Simulation summary

[GGA-PBEsol] MgSnO3 (R-3, rhombohedral), on the lattice of MgTiO3: calculated smallest direct gap = 3.609 eV
[GGA-PBEsol] MnFeB8 (P2/m, monoclinic), -3% uniaxial strain along [001]: net moment = 0.0 μB/atom
[GGA-PBE] PbSbO3 (Pm-3m, cubic): energy of formation = -1.1 eV/atom
[MACE-MPA-0 (machine-learned potential)] MgPbF6 (P4/mmm), at 1.5 GPa: volume = 18 Å³/atom; vs experimental value: MgPbF6 (R-3) at ambient pressure: volume = 13.88 Å³/atom (diffraction)
[GGA-PBEsol] MnFe3Pt2Pd2 (Pmmm, orthorhombic), -1.2% uniaxial strain along [100]: volume = 13 Å³/atom
[r2SCAN+D3(BJ)] Cs2PbGeBr6 (P4/mmm, tetragonal): calculated smallest direct gap = 0.838 eV
[r2SCAN+D4] Li5BiO (F-43m, cubic), at 4 GPa: hole mass (harmonic mean over directions) = 0.226 m_e
[GGA-PBEsol] HfTi2O6 (C2, monoclinic), +1.5% shear strain between [010] and [100]: energy relative to the unstrained cell = 0.255 meV/atom, shear stress = 0.261 GPa